DFT results

[r2SCAN+rVV10] silver titanium sulfide (Ag₄TiS₄) (I4̄2m): mass density = 5.52 g/cc, energy relative to the most stable decomposition products = 16 meV per atom, cohesive energy Ec = 3.88 eV per atom
[r2SCAN, against HSE06's band edges] Y3ScO6 (R-3), Sc on Y's site: donor level below the CBM = 5.54 eV, acceptor transition level relative to the valence band maximum = 5.85 eV, deepest defect transition level, from the nearer of the VBM and CBM = 0.68 eV
[r2SCANh] SiAsS (P-1): volume per atom = 25 Å3/atom
[r2SCAN+U] ZnCoSi2O6 (C2/c): bulk modulus K = 103 GPa
[a hybrid's calculation of manganese's light (HSE06 ΔSCF on r2SCAN+U's structure, scaled to measurement)] Mg6GeO8 (Fm-3m): photon energy of Mn(II) emission = 1.653 eV
[DFT (r2SCAN)] BaPdSn₃ intermetallic (I4mm) (remark: +0.84 eV on another face): r2SCAN adsorption energy of H relative to that of CO = 1.07 eV
[DFT (r2SCAN)] hcp osmium, (0001)-oriented surface: energy of hydrogen adsorption with the regularized-restored SCAN (r²SCAN) functional = -0.54 eV, energy of sulfur adsorption with the regularized-restored SCAN (r²SCAN) functional = -2.51 eV, E_ads(H) − E_ads(S) (r2SCAN) = 1.97 eV
[r2SCAN+rVV10] La₂IrGa intermetallic (P2₁/m): shear modulus = 19 GPa, elastic modulus (E) = 51 GPa
[DFT (r2SCAN)] lanthanum silicide (La₅Si₄) (P4₁2₁2), (221)-oriented surface: E_surf = 1.0 J/m²
[r2SCAN+rVV10] Cu2CdGeTe2Se2 (Fmm2): mass density = 5.92 g/cc, energy relative to the most stable decomposition products = 30 meV per atom, cohesive energy Ec = 3.28 eV per atom
[DFT (r2SCAN)] RbErHgTe3 (Cmcm) (remark: 4f moments left out): total magnetic moment per atom = 0.0 Bohr magnetons per atom
[DFT (r2SCAN)] Ti4NbC4 (I4/m), (001) surface: work function = 3.9 eV
[TDDFT on the F centre (PBE0, in an embedded cluster)] sodium lithium chloride (Na₂LiCl₃) (P3̄m1): mean F-band absorption energy E_abs from time-dependent DFT = 3.19 eV, TD-DFT energy of the lowest component of the F-centre absorption band = 3.04 eV, energy splitting ΔE of the F center's optical absorption band in TDDFT = 0.24 eV
[HSE06+D3] GaAl2N3 (Cm): volume per atom = 10 Å3/atom
[r2SCAN+rVV10] Cs₂WO₄ (cesium tungstate) (C2/m): E_form = -2.4 eV per atom
[r2SCAN+U] sodium manganese tin oxide (Na₃₂Mn₇SnO₃₂) (P1): mass density = 3.00 g/cc, energy relative to the most stable decomposition products = 29 meV per atom
[DFT (r2SCAN)] scandium rhodium silicide (ScRhSi₂) (Pnma): total magnetic moment per atom = 0.0 Bohr magnetons per atom
[DFT (r2SCAN)] ZrMo₂O₈ (zirconium molybdate) (Pmn2₁), (011)-oriented surface: E_surf = 0.4 J/m²
[DFT (r2SCAN)] lanthanum niobium oxide (La₃NbO₇) (Cmcm): bulk modulus K = 129 GPa
[HSE06 with spin-orbit coupling] lithium tin selenide (Li₂Sn₂Se₃) (C2/m): calculated band gap Eg = 0.6 eV
[DFT (PBEsol)] Nb8Ni2PdSb4 (I-42m), interstitial O: binding energy Eb of one inserted O atom = 1.65 eV, effective volume of one added oxygen atom = 7.2 Å3, change in total cell magnetisation on addition of one oxygen atom = 0.00 Bohr magnetons
[RPBE] Hf3Cu4Ge2 (P-62m), (10-11) surface: DFT-RPBE CO adsorption energy = -2.02 eV
[DD-r2SCANH with spin-orbit coupling] rubidium yttrium telluride (RbYTe₂) (P6₃/mmc): calculated band gap Eg = 2.3 eV
[DFT (r2SCAN)] lithium titanium nitride (LiTi₄N₅) (C2/m), (312̄)-oriented surface: E_surf = 1.3 J/m²